Simulation summary

## BaGa4Se7 [Pc], I substituting for Se (site 7 of 7), 1 in 14
PBEsol results
length of lattice vector a: 7.861 Å
b-axis lattice constant: 6.481 Å
c-axis lattice parameter: 15.03 Å
average distance from the impurity site to the 3 nearest atoms: 2.821 Å
relative change in mean atomic volume: 3.867 %

## MoSiC2 [R3m]
PBE results
length of lattice vector a: 3.112 Å
c-axis lattice parameter: 16.75 Å

## C15 TiCo2 [Fd-3m], zirconium at the titanium position, with 12.5% zirconium
r2SCAN results
length of lattice vector a: 6.613 Å
average distance from the impurity site to the 16 nearest atoms: 2.816 Å
relative change in mean atomic volume: 1.598 %

## Fe2B [I4/mcm]
PBEsol results
length of lattice vector a: 4.985 Å
c-axis lattice parameter: 4.157 Å
measured: a = 5.078, c = 4.249 Å (tetragonal)

## orthorhombic CrVO4 [Cmcm]
PBEsol results
length of lattice vector a: 5.530 Å
b-axis lattice constant: 8.222 Å
c-axis lattice parameter: 6.001 Å
mass density: 4.063 g/cm³
mean nearest-neighbour (NN) spacing: 1.750 Å
minimum nearest-neighbour distance: 1.662 Å
measured: a = 5.568, b = 8.208, c = 5.977 Å (diffraction, on the paper's own axes)

## inverse perovskite Sr3SnO, phosphorus at the tin position, 1 out of 7
PBEsol results
length of lattice vector a: 5.068 Å
average distance from the impurity site to the 12 nearest atoms: 3.566 Å
relative change in mean atomic volume: -1.414 %

## Ti2Pd3Si2 [R3m], germanium at the silicon position (11-fold site), with 25% germanium
PBEsol results
length of lattice vector a: 4.194 Å
c-axis lattice parameter: 21.40 Å
average distance from the impurity site to the 11 nearest atoms: 2.825 Å
relative change in mean atomic volume: 0.799 %

## YLuTa2O8 [P2]
r2SCAN results
length of lattice vector a: 5.095 Å
b-axis lattice constant: 5.445 Å
c-axis lattice parameter: 5.281 Å

## alpha-GeTe [R3m], -1.5% biaxial strain in the (0001) plane
PBEsol results
length of lattice vector a: 4.100 Å
c-axis lattice parameter: 10.62 Å
measured: unstrained GeTe (rhombohedrally distorted NaCl type, R3m): a = 4.19, c = 10.6 Å

## manganochromite (MnCr2O4)
PBE results
length of lattice vector a: 8.462 Å
measured: a = 8.437 Å (spinel)

## Sn2CGe [R3m]
PBE results
length of lattice vector a: 3.967 Å
c-axis lattice parameter: 20.11 Å

## Hf4ZrN5 [I4/mmm], oxygen at the nitrogen position (next to 2 Hf and 4 Zr), with 10% oxygen
r2SCAN results
length of lattice vector a: 3.198 Å
c-axis lattice parameter: 22.66 Å
average distance from the impurity site to the 6 nearest atoms: 2.287 Å
relative change in mean atomic volume: -0.055 %

## BaSr3F8 [Pm-3m], Cs substituting for Sr, 1 in 6
PBEsol results
length of lattice vector a: 5.959 Å
average distance from the impurity site to the 8 nearest atoms: 2.808 Å
relative change in mean atomic volume: 5.076 %

## In3Ga3P2As4 [P2]
PBE results
length of lattice vector a: 5.872 Å
b-axis lattice constant: 5.928 Å
c-axis lattice parameter: 9.278 Å

## HAlO2 [Cmc21], under +0.8% of biaxial strain in the (010) plane
PBE+D3(BJ) results
length of lattice vector a: 2.898 Å
b-axis lattice constant: 11.92 Å
c-axis lattice parameter: 3.750 Å
measured: HAlO2 (Cmc21): a = 2.876, b = 12.24, c = 3.709 Å (diffraction, on the paper's own axes)

## NbSnS3Se [Cm], N substituting for S (site 5 of 6), 1 in 18
r²SCAN+D3(BJ) results
length of lattice vector a: 13.42 Å
b-axis lattice constant: 3.581 Å
c-axis lattice parameter: 12.98 Å
mean shortest interatomic distance from the doping site: 1.834 Å
relative change in mean atomic volume: -1.633 %

## AuCuSn2 [Imm2]
PBEsol results
length of lattice vector a: 4.271 Å
b-axis lattice constant: 10.49 Å
c-axis lattice parameter: 7.299 Å
mass density: 10.11 g/cm³
mean nearest-neighbour (NN) spacing: 2.641 Å
minimum nearest-neighbour distance: 2.473 Å

## w-BN [P63mc], Zn substituting for B, 1 in 24
PBE results
length of lattice vector a: 2.582 Å
c-axis lattice parameter: 4.272 Å
average distance from the impurity site to the 4 nearest atoms: 1.843 Å
relative change in mean atomic volume: 3.446 %

## wurtzite ZnSe, aluminum at the zinc position, 8.33% Al doping, +2% biaxial strain in the (0001) plane
PBE results
length of lattice vector a: 4.131 Å
c-axis lattice parameter: 6.594 Å
average distance from the impurity site to the 4 nearest atoms: 2.468 Å
relative change in mean atomic volume: 0.525 %

## Al2PAs [R3m]
r2SCAN results
length of lattice vector a: 3.941 Å
c-axis lattice parameter: 19.31 Å

## CaBe2Ge2 [Cmme]
PBE results
length of lattice vector a: 5.711 Å
b-axis lattice constant: 5.716 Å
c-axis lattice parameter: 9.896 Å

## LaAgF4 [R-3m]
PBEsol results
length of lattice vector a: 4.142 Å
c-axis lattice parameter: 19.31 Å

## TiCoAgAl [P4mm], zirconium at the titanium position, -3.6% biaxial strain in the (001) plane, 1/8 doping
PBEsol results
length of lattice vector a: 2.738 Å
c-axis lattice parameter: 7.392 Å
average distance from the impurity site to the 13 nearest atoms: 2.813 Å
relative change in mean atomic volume: 0.842 %

## ScIn2AlO6 [R3], germanium at the indium position (site 1 of 2), with 25% germanium
PBEsol results
length of lattice vector a: 5.241 Å
c-axis lattice parameter: 14.05 Å
average distance from the impurity site to the 6 nearest atoms: 2.153 Å
relative change in mean atomic volume: -1.122 %